Computed values

BaAs2O6 (space group C2, No. 5), temperature: 300 | Boltzmann equation in PET-MAD, on a structure that the potential relaxed and DFT didn't | mean width of the phonons, as a share of their frequency, at 300 K by the Boltzmann equation in a learned potential 12.90 %
Ge13Se3 (space group Cmcm, No. 63), (010)-oriented surface | DFT (r2SCAN) | ionization energy 4.59 eV
Dy2O3 (space group Ia-3) | DFT (r2SCAN) | volume 14.9 Å³ per atom; vs measured: volume = 15.01 Å³/atom (diffraction)
PtGaAl (space group F-43m, No. 216) | DFT (r2SCAN) | width of the hyperbolic range of photon energy 0.00 eV | chroma C* 28 | lightness L* 93 | redness a* -8 | yellowness b* 27 | least plasma energy over polarisations 8.34 eV
CaTa2O6 (space group P42/mnm, No. 136) | DFT (r2SCAN) | shear modulus 82 GPa | Young's modulus 215 GPa
GaSi2P (space group R3m) | an optimally tuned hybrid (PBE-based, with a spin-orbit correction) | calculated excess of the least direct gap over the band gap, by the optimally tuned hybrid 0.47 eV
Nd2BiO2 (space group I4/mmm, No. 139) | r2SCAN+rVV10 | volume 22.1 Å³ per atom
Rb6Ni5O9(O2) (space group P-1) | r2SCAN+U (remark: the magnetic order is undecided) | largest atomic moment 0.82 μB | magnetisation 0.11 T | lead of parallel spins over the best other order 0.0 meV per magnetic atom
TiO (space group P63/mmc, No. 194) | r2SCAN+U | volume 10.0 Å³ per atom; vs measured: TiO (Fm-3m): volume = 9.11 Å³/atom (diffraction)
CaMg2Bi2 (space group P-3m1, No. 164), temperature: 300 | Boltzmann equation in PET-MAD, on a structure that the potential relaxed and DFT didn't | mean lattice thermal conductivity at 300 K by the Boltzmann equation in a learned potential 3.81 W/(m K) | lattice thermal conductivity in its best direction at 300 K by the Boltzmann equation in a learned potential 3.90 W/(m K) | lattice thermal conductivity in its worst direction at 300 K by the Boltzmann equation in a learned potential 3.62 W/(m K) | ratio of the best direction's lattice thermal conductivity to the worst's at 300 K by the Boltzmann equation in a learned potential 1.08 | mean lattice thermal conductivity with one isotope of each element at 300 K by the Boltzmann equation in a learned potential 3.83 W/(m K) | mean width of the phonons, as a share of their frequency, at 300 K by the Boltzmann equation in a learned potential 1.68 %; vs measured: thermal conductivity = 2.91 W/(m K) (polycrystal, 295 K, less the electrons' part, measured total less Wiedemann-Franz electronic part)
Mg3Ga3N5 (space group P21/c, No. 14) | hybrid DFT (HSE06) | calculated band gap 2.41 eV
Ta2O3Cl3 (space group Cmmm) | hybrid DFT (HSE06) | magnetic moment 0.00 μB per atom
CaCu4Au (space group P-6m2, No. 187) | DFT (r2SCAN) | formation energy -0.23 eV per atom
Ga3Al (space group Cm, No. 8) | DFT (r2SCAN) | magnetic moment 0.00 μB per atom
CsPdH3 (space group Immm, No. 71) | r2SCAN+rVV10 | magnetic moment 0.00 μB per atom
KMo2O4 (space group P1, No. 1) | hybrid DFT (HSE06) | magnetic moment 0.00 μB per atom
BiInTeSe (space group R3m, No. 160) | HSE06+D3 | magnetic moment 0.00 μB per atom
Zn4SiO6 (space group P3, No. 143) | hybrid DFT (HSE06) | magnetic moment 0.00 μB per atom
Ge2SbO6 (space group P42/mnm, No. 136) | DFT (r2SCAN) | width of the clear window above the lowest plasmon 0.19 eV | width of the hyperbolic range of photon energy 0.19 eV | chroma C* 21 | lightness L* 39 | redness a* 11 | yellowness b* 18
Pb2SiAs (space group P-3m1, No. 164) | optB86b-vdW | density 7.90 g/cm³ | energy above competing phases 69 meV/atom | states at Fermi level 0.55 per eV per atom
Y2MgHfO6 (space group P21/c, No. 14) | DFT (r2SCAN) | volume 12.1 Å³ per atom
Pd5Te4 (space group Pmm2, No. 25), wavelength: 633, thickness: 10 | r2SCAN, for the best-conducting or the mean polarisation (remark: above a zero of ε1 at 3.48 eV that is too damped to count) | energy of the lowest plasmon for the best-conducting or the mean polarisation 15.22 eV
In6Se7 (space group P21/m) | r2SCAN+rVV10 | bulk modulus 42 GPa
Sc7Zn2B10 (space group Cmmm, No. 65) | DFT (r2SCAN) | bulk modulus 146 GPa
Mg2Hg2Te3I2 (space group P-3m1, No. 164) | r2SCAN+rVV10 | magnetic moment 0.00 μB per atom
CuBS2 (space group I-42d, No. 122) | DD-RSH-CAM with spin-orbit coupling | calculated band gap 3.08 eV; vs measured: band gap = 3.61 eV (powder, UV-Vis diffuse reflectance)
LuBi3O6 (space group P1, No. 1) | DFT (r2SCAN) | magnetic moment 0.00 μB per atom
Rb4LiSn8TeI3Cl16 (space group P1, No. 1) | HSEsol, of the electrons alone, at long wavelengths | refractive index 1.995 | birefringence 0.445
Mg2HgCdS4 (space group Pmm2, No. 25) | DFT (r2SCAN) | magnetic moment 0.00 μB per atom
LiBaH3 (space group Pm-3m), temperature: 300 | Boltzmann equation in PET-MAD, on a structure that the potential relaxed and DFT didn't | mean lattice thermal conductivity at 300 K by the Boltzmann equation in a learned potential 6.81 W/(m K) | lattice thermal conductivity in its best direction at 300 K by the Boltzmann equation in a learned potential 6.81 W/(m K) | lattice thermal conductivity in its worst direction at 300 K by the Boltzmann equation in a learned potential 6.81 W/(m K) | ratio of the best direction's lattice thermal conductivity to the worst's at 300 K by the Boltzmann equation in a learned potential 1.00 | mean lattice thermal conductivity with one isotope of each element at 300 K by the Boltzmann equation in a learned potential 6.97 W/(m K) | mean width of the phonons, as a share of their frequency, at 300 K by the Boltzmann equation in a learned potential 4.30 %
K3V5O14 (space group P-1, No. 2), temperature: 300 | Boltzmann equation in r2SCAN+rVV10 | mean lattice thermal conductivity in r2SCAN with dispersion forces at 300 K 0.72 W/(m K) | lattice thermal conductivity in its worst direction at 300 K by the Boltzmann equation in r2SCAN 0.59 W/(m K) | ratio of the best direction's lattice thermal conductivity to the worst's at 300 K by the Boltzmann equation in r2SCAN 1.45 | mean width of the phonons, as a share of their frequency, at 300 K by the Boltzmann equation in r2SCAN 4.74 % | share of the lattice thermal conductivity that is tunnelling between modes at 300 K by the Boltzmann equation in r2SCAN 42.25 %
Cs2Cd5SnSe8 (space group C2/c), temperature: 300 | r2SCAN+rVV10 | lattice thermal conductivity in its best direction at 300 K by the Boltzmann equation in r2SCAN 0.39 W/(m K) | mean lattice thermal conductivity with one isotope of each element at 300 K by the Boltzmann equation in r2SCAN 0.35 W/(m K) | share of the heat-carrying phonons' scattering that is by four-phonon collisions at 300 K by the Boltzmann equation in r2SCAN 27.7 % | free path beyond which half of the heat is carried at 300 K by the Boltzmann equation in r2SCAN 4.6 nm | lattice thermal conductivity along a at 300 K by the Boltzmann equation in r2SCAN 0.38 W/(m K) | lattice thermal conductivity along b at 300 K by the Boltzmann equation in r2SCAN 0.39 W/(m K)